revPBE predicts that Cd1 Co3 N1 (space group Pm-3m, cubic) has a formation energy per atom of 0.1 eV per atom.

rev-vdW-DF2 gives ordered CaSiS1.5Te1.5 (space group C2/m, monoclinic) a formation energy per atom of -0.8 eV per atom.

MACE-MPA-0 (machine-learned potential) gives Al1 O4 Ta1 (space group P-4m2, tetragonal) (at 4.5 GPa) an atomic volume of 10 Å³/atom. Experimentally, Al1 O4 Ta1 (C2/m) at ambient pressure has a volume of 11.73 Å³/atom (diffraction).

PBEsol gives γ-P3N5 (space group Imm2, orthorhombic) (-2.4% uniaxial strain along [001]) a calculated bandgap energy of 2.6 eV. Experiment gives P3N5 (amorphous) an optical gap of 5.1 eV (film, approximate value).

PBEsol predicts that Al1 Ga2 P3 (space group I-4m2, tetragonal) has a C33 of 132.3 GPa, a C44 of 64.52 GPa, a Poisson's ratio ν_H in the Hill approximation of 0.253, a theoretical Vickers hardness (H_v, empirical model) of 7.634 GPa, a longitudinal sound speed in the polycrystalline material of 6.564 km s⁻¹ and a polycrystalline transverse sound velocity of 3.773 km s⁻¹.

PBE predicts that rutile HfO2 (space group P42/mnm) (remark: doubtful: it includes the strain energy of another functional's geometry) has a formation energy per atom of -3.4 eV per atom. In experiments on HfO2 (phase not stated), the formation enthalpy is -271.1 kcal/mol (298 K).

PBE gives C1 N3 Nb4 (space group P3m1, trigonal) (-2.25% biaxial strain in the (0001) plane) an atomic volume of 13 Å³/atom.

PET-OMat-S (machine-learned potential) predicts that Nb1 Si8 Ti3 (space group Cm, monoclinic) has a bulk elastic modulus of 136 GPa.

PW91 gives Hg5ZnSSe5 (space group Pm) a calculated bandgap energy of 0.0 eV.

HSE06@PBE gives Al3 As7 Ga3 In1 (space group Cm, monoclinic) (on the lattice of InGa3Al3P7) a calculated bandgap energy of 1.7 eV.

HSEsol predicts that elpasolite Rb2KInF6 has a calculated direct gap E_g,dir of 7.659 eV.

MACE-MPA-0 (machine-learned potential) predicts that I1 Mg1 N1 Zn1 (space group R3m, rhombohedral) has an atomic volume of 17 Å³/atom.

LDA gives O4 Si1 Ti1 (space group Cmmm, orthorhombic) a formation energy per atom of -3.2 eV per atom.

PBE gives cubic BaZrO3 (-1% biaxial strain in the (110) plane) an E_strained − E_unstrained of 2.917 meV/atom and an average in-plane normal stress (+ tensile, − compressive) of -3.096 GPa.

PBEsol predicts that BiFeO3 (space group R3m) has an atomic volume of 12 Å³/atom. When BiFeO3 (R3c) is measured, the volume is 12.48 Å³/atom (diffraction).

LDA predicts that Co2 K1 Zn9 (space group P6/mmm, hexagonal) has an atomic volume of 16 Å³/atom.

HSE06 gives a two-dimensional structure of Br1 O1 V1 (-0.75% biaxial strain in its plane) (remark: doubtful: this k-mesh is coarse for a metal) an ionisation energy of 6.9 eV.

PET-OMat-S (machine-learned potential) gives Ga1 In1 N3 Sc1 (space group Imm2, orthorhombic) a shear modulus (VRH average) of 54.93 GPa, a Young's modulus E in the Hill approximation of 145.4 GPa, a Poisson's ratio ν_H in the Hill approximation of 0.323, a longitudinal sound speed in the polycrystalline material of 6.286 km s⁻¹, a polycrystalline transverse sound velocity of 3.212 km s⁻¹ and a Debye characteristic temperature from elastic data of 443.3 K.

PBEsol gives ordered PtGe0.25Si0.75 (space group Cm, monoclinic) (+4.5% shear strain between [100] and [001]) a N(E) within ~0.4 eV of E_F of 0.250 states/eV per atom, an E_strained − E_unstrained of 9.406 meV/atom and a shear stress τ of 4.351 GPa.

PBE predicts that GeO2 (space group I41/amd) has a total-energy difference E − E_P3221 of 65.92 meV/atom.

PBE0 gives delafossite AgCrO2 a calculated bandgap energy of 3.5 eV. In experiments on AgCrO2 (R-3m), the band gap is 1.68 eV.

r2SCAN predicts that α-Ti (space group P6_3/mmc, hexagonal) (+1% uniaxial strain along [1-100]) has a min. optical phonon freq. at Γ (imag. as negative) of 148.8 cm-1.

PBE+D3(BJ) gives LuGa3O6 (space group Cm) (+2.4% biaxial strain in the (010) plane, other dimensions held) a calculated direct gap E_g,dir of 1.823 eV.

PBEsol gives Ge1 Sc2 Se2 Te2 (space group Imm2, orthorhombic) a formation energy per atom of -1.0 eV per atom.

HSE06@PBE gives Br4 Ca1 Cd1 (space group P2/m, monoclinic) (-1.5% uniaxial strain along [001]) a calculated direct gap E_g,dir of 4.158 eV.

PET-MAD-S 1.6 (machine-learned potential) gives hcp Ag an atomic volume of 17 Å³/atom. Experimentally, it has a volume of 17.81 Å³/atom (diffraction).

MS2 gives Zr2SnSiO8 (space group I-4m2) (+2% biaxial strain in the (001) plane, other dimensions held) a calculated bandgap energy of 3.4 eV.

PBE predicts that ordered CdSe0.5S0.25Te0.25 (space group Pmm2, orthorhombic) (+3% uniaxial strain along [100]) has an atomic volume of 31 Å³/atom.

PBEsol predicts that Al1 O3 V1 (space group R32, rhombohedral) has a unit cell dimension a of 4.918 Å, a unit cell dimension c of 13.20 Å, a theoretical density of 4.538 g/cm³, an average nearest-neighbour interatomic distance of 1.915 Å and a minimum nearest-neighbour distance for V of 1.956 Å.

MACE-MPA-0 (machine-learned potential) predicts that AgSbSeTe (space group P3m1) (-2% biaxial strain in the (0001) plane) has a min. optical phonon freq. at Γ (imag. as negative) of 48.78 cm-1.

PBE gives Ge1 Pb1 V6 (space group P-6m2, hexagonal) a N(E) within ~0.2 eV of E_F of 1.244 states/eV per atom.

GW (G₀W₀@PBE) predicts that ordered Hf0.5Zr0.5S2 (space group P-3m1, trigonal) (+1.5% biaxial strain in the (0001) plane) has a calculated direct gap E_g,dir of 2.323 eV.